Calculated properties

Formula & Space group & System & observed & Theory & Remark & Result \\
\hline
Li2In2GeSe6 & Cc & - & volume 25.68 Å³/atom (296 K, diffraction) & r2SCAN+D4 & - & atomic volume 26.0 Å³ per atom \\
Eu$_{3}$Sb$_{4}$S$_{9}$ & Pnma & - & - & HSEsol & - & calculated minimum direct band gap 0.70 eV \\
ZnSb2O6 & P42/mnm & - & a = 4.66, c = 9.24 Å (tetragonal) & vdW-DF3-opt2 & - & lattice constant a 4.711 Å; lattice constant c 9.397 Å \\
β-manganese(II) sulfide & - & - & formation enthalpy -47.6 kcal/mol, or -1.03 eV/atom (β, sphalerite, 298 K) & PBE+U & - & E$_{form}$ -1.02 eV per atom \\
Ti$_{2}$InC MAX phase & - & - & - & PBEsol & the same as without the splitting, since it is a metal in PBEsol & highest vibrational frequency at Γ including longitudinal-transverse optical splitting 651 cm-1 \\
potassium sulphide & Fm$\bar{3}$m & - & - & HSE06 & - & calculated band gap 3.29 eV \\
Tm$_{2}$CdS$_{4}$ & Fd$\bar{3}$m & - & a = 11.085 Å (spinel) & SCAN & - & lattice constant a 11.074 Å \\
tetragonal ADA (ammonium dihydrogen arsenate) & - & - & refractive index 1.5859 (tetragonal, at 486 nm, in the basal plane) & PBE0 & of the electrons alone, at long wavelengths & real part of the refractive index 1.53; Δn 0.0770 \\
spinel nickel chromite & Fd$\bar{3}$m & - & NiCr2O4 (Fddd): ordered moment 1.83 μB (for Ni, 2 K, neutron powder diffraction), ordered moment 1.49 μB (for Cr, 2 K, neutron powder diffraction) & PBE0 & - & spin moment at the Ni site 1.68 Bohr magnetons; spin moment at the Cr site 2.44 Bohr magnetons \\
columbite-type magnesium niobate & - & - & optical gap 4.2 eV (single crystal, 15 K, optical absorption edge) & B3LYP & - & calculated minimum direct band gap 5.49 eV \\
BiCuOSe & P4/nmm & - & bulk modulus 83 GPa (powder, synchrotron XRD in diamond anvil cell) & rev-vdW-DF2 & - & bulk modulus 81 GPa \\
AlSb & F-43m & - & formation enthalpy -50.4 kJ/mol, or -0.261 eV per atom & vdW-DF3-opt2 & - & E$_{form}$ -0.18 eV per atom \\
AlB2-type yttrium diboride & - & - & a = 3.304, c = 3.846 Å (diffraction) & PBE & - & lattice constant a 3.294 Å; lattice constant c 3.862 Å \\
AuGa2 & Fm-3m & - & volume 18.57 Å³/atom (diffraction) & r2SCAN+D4 & - & atomic volume 18.6 Å³ per atom \\
antimony(V) oxide & C2/c & - & volume 11.37 Å³/atom (diffraction) & r2SCAN & - & atomic volume 11.5 Å³ per atom \\
columbite cobalt niobate & - & - & - & revPBE & - & E$_{form}$ -2.08 eV per atom \\
GdAlO3 perovskite & Pnma & - & - & vdW-DF2 & - & elastic stiffness constant C$_{33}$ 336 GPa; elastic stiffness constant C$_{44}$ 127 GPa; elastic stiffness constant C$_{66}$ 141 GPa \\
chiolite Na$_{5}$Al$_{3}$F$_{14}$ & - & - & a = 7.02, c = 10.38 Å (K7_5) & optB86b-vdW & - & lattice constant a 7.015 Å; lattice constant c 10.455 Å \\
holmium manganite & P6$_{3}$cm & - & - & AM05 & - & rigidity modulus μ of the isotropic aggregate 75.5 GPa; E$_{iso}$ 197 GPa; ν (polycrystalline) 0.302; elastic stiffness constant C$_{11}$ 226 GPa; elastic stiffness constant C$_{12}$ 108 GPa; elastic stiffness constant C$_{13}$ 130 GPa \\
MgO & Fm-3m & - & refractive index 1.7 (at 2200 nm, 298 K) & HSEsol & of the electrons alone, at long wavelengths & real part of the refractive index 1.72; Δn 0.000 \\
cesium triborate & P2$_{1}$2$_{1}$2$_{1}$ & r2SCAN-optimized structure & optical gap 7.42 eV (absorption edge) & LC-ωPBE & - & calculated minimum direct band gap 12.85 eV \\
copper iron sulfide & I$\bar{4}$2d & r2SCAN-optimized structure & CuFeS2 (I-42d): smallest direct gap 0.76 eV (film, spectroscopic ellipsometry) & HISS & - & calculated minimum direct band gap 2.19 eV \\
sodium peroxide & P$\bar{6}$2m & r2SCAN-optimized structure & formation enthalpy -512.9 kJ/mol (298 K, Kubaschewski thermochemical tables) & RPA & - & E$_{form}$ -1.31 eV per atom \\
CsTmZnTe$_{3}$ & Cmcm & - & a = 4.347, b = 16.712, c = 11.516 Å (153 K, diffraction, on the paper's own axes) & revPBE & - & lattice constant a 4.465 Å; unit-cell parameter b 17.811 Å; lattice constant c 11.787 Å \\
defect chalcopyrite mercury gallium selenide & - & - & - & PBEsol & - & atomic volume 25.3 Å³ per atom \\
KSi2P3 & C2/c & - & - & rev-vdW-DF2 & - & E$_{form}$ -0.38 eV per atom \\
spinel zinc gallate & Fd$\bar{3}$m & - & - & r2SCANh & the highest of several & longitudinal-optical (LO) phonon frequency at the Brillouin zone center 684 cm-1 \\
KInS2 & C2/c & - & - & r2SCAN+D3 & - & lattice constant a 10.994 Å; unit-cell parameter b 10.992 Å; lattice constant c 14.983 Å; angle between the a and c axes 101.72 deg \\
Ba2YInSe5 & Cmc21 & on the r2SCAN+rVV10 structure & band gap 2.31 eV (powder, diffuse reflectance) & HSE06 with spin-orbit coupling & - & calculated band gap 1.92 eV \\
hafnium tin carbide MAX phase & - & - & - & r2SCANh & - & atomic volume 17.3 Å³ per atom \\
Sr-åkermanite (strontium magnesium disilicate) & P$\bar{4}$2$_{1}$m & - & formation enthalpy -921.74 kcal/mol (298 K) & rVV10 & - & E$_{form}$ -3.15 eV per atom \\
NaCeP$_{2}$Se$_{6}$ & P2$_{1}$/c & - & - & PBE0 & - & spin moment at the Ce site 1.00 Bohr magnetons \\